compound & space group & case & method & remark & result & lab value \\
\hline
Ni$_2$RuSc$_4$Zn & R-3m, no. 166 & - & SevenNet-0 (machine-learned potential) & - & wavenumber of the lowest-lying optical phonon at the Brillouin zone centre (negative if imaginary) 60.56 cm^-1 & - \\
MoPdTaTi & P4mm, no. 99 & +3% [100]/[001] shear strain & r²SCAN & - & near-Fermi-level density of states (DOS, window half-width ≈ 0.2 eV) 0.727 states/eV per atom; average electron speed at the Fermi level 3.593 10⁵ m/s; E$_{strained}$ − E$_{unstrained}$ 2.418 meV atom⁻¹; τ 1.629 GPa & - \\
Al$_3$Mn$_2$Pd & P4/mmm, no. 123 & antiferromagnetic order between adjacent (100) planes & r²SCAN & - & near-Fermi-level density of states (DOS, window half-width ≈ 0.4 eV) 0.420 states/eV per atom; maximum spin magnetic moment on a single atom 2.654 μ_B & - \\
RhC$_6$N$_6$H$_3$ & P-31m, no. 162 & - & GGA-PBEsol & - & hole effective mass m$_h$* harmonically averaged over directions 2.749 mₑ; G$_{VRH}$ 23.72 GPa; Young's modulus (Voigt–Reuss–Hill average) 61.65 GPa; C$_{11}$ 75.48 GPa; C$_{12}$ 27.27 GPa & - \\
Co$_4$LuNb & F-43m, no. 216 & - & TM & - & calculated bandgap energy 0.00 eV & - \\
AlPt$_3$Rh$_2$ & Cmmm, no. 65 & using the Pt$_3$Cu$_2$Al cell parameters & GGA-PBEsol & - & average nearest-neighbour interatomic distance 2.571 angstrom; average Rh-site bond length (12 nearest neighbors) 2.694 angstrom & - \\
Ca$_5$Ga$_4$Pb & P4/mmm, no. 123 & - & PET-OMat-S (machine-learned potential) & doubtful: it relaxed to a cell whose proportions differ from the given one's by over 8% & compression modulus 36 GPa & - \\
F$_6$Mo & R-3, no. 148 & using the ReF$_6$ cell parameters & r2SCAN+D3(BJ) & - & average nearest-neighbour interatomic distance 1.830 angstrom; average Mo-site bond length (6 nearest neighbors) 1.830 angstrom & - \\
Co$_3$PdPt & R3m, no. 160 & ferromagnetic order & GGA-PBEsol & - & magnetic moment 1.18 μ_B/atom & - \\
CoAl6Ge2 & P-6 & -4.5% uniaxial strain along [11-20] & LDA & - & near-Fermi-level density of states (DOS, window half-width ≈ 0.2 eV) 0.377 states/eV per atom & - \\
Fe$_7$Pd$_3$ & C2/m, no. 12 & ferromagnetic order & HSEsol & - & magnetic moment 2.30 μ_B/atom & - \\
Co$_2$Cu$_2$O$_6$Te & C2/m, no. 12 & - & r2SCAN+rVV10 & - & maximum spin magnetic moment on a single atom 2.666 μ_B & - \\
Cu$_2$GeTe$_3$ & Cm, no. 8 & - & r²SCAN & - & near-Fermi-level density of states (DOS, window half-width ≈ 0.4 eV) 0.397 states/eV per atom & - \\
scheelite-type KO$_4$Tc & - & +1.6% isotropic strain within the (001) plane & GGA-PBEsol & - & V/N 17.1 A^3/atom & unstrained KO4Tc (I41/a): volume 16.99 Å³/atom (diffraction) \\
LiH$_3$N$_3$C$_3$Se$_3$Cl & R3m, no. 160 & under 2 GPa pressure & B3LYP & - & calculated E$_g$ (direct) 2.581 eV & - \\
C$_{11}$H$_{12}$FIN$_4$O$_3$ & P1, no. 1 & under 2 GPa pressure & HSE12s+SOC & - & calculated bandgap energy 3.69 eV & - \\